MnO7V2 (R-3, #148) by r2SCAN -> density 2.94 g/cm³, energy above competing phases 6 meV/atom, cohesive energy 5.57 eV/atom
Lu4Zn15 (Pmmm, #47) by r2SCAN -> shear modulus 30.1 GPa, Young's modulus 81 GPa
LiMnO2 (P21, #4) by r²SCAN+U+rVV10 -> volume 9.3 Å³ per atom [measured: LiMnO2 (Pmmn): volume = 9.26 Å³/atom (diffraction)]
Ge3Hf7O20 (Pban, #50) by r2SCAN -> volume 10.7 Å³ per atom
Ga2Rh3Sr (P6/mmm, #191) by PBEsol with the coupling to phonons -> Sommerfeld coefficient γ 11.72 mJ/(mol K²)
As2MnY (P21/m, #11) by r2SCAN -> volume 19.7 Å³ per atom
Cs2F6HgMg (Fm-3m, #225) by an optimally tuned hybrid with spin-orbit coupling -> computed band gap 7.52 eV
Na3AgO2 (Ibam) by PBEsol -> rise of pressure for each kelvin at fixed volume and 300 K by PBEsol 3.69 MPa/K
BiBr3O3Y2 (C2/m, #12) by r²SCAN+rVV10 -> density 6.10 g/cm³, energy above competing phases -2 meV/atom, cohesive energy 5.30 eV/atom
Fe2LiO8P2 (Cm, #8) by r²SCAN+U -> volume 10.4 Å³ per atom
LiNi2Cl6 (Fdd2) by PBE -> density 2.93 g/cm³, energy above competing phases 36 meV/atom, cohesive energy 3.03 eV/atom
AgO6RbTa2 (R3, #146) by r2SCAN -> density 6.51 g/cm³, energy above competing phases 35 meV/atom, cohesive energy 6.14 eV/atom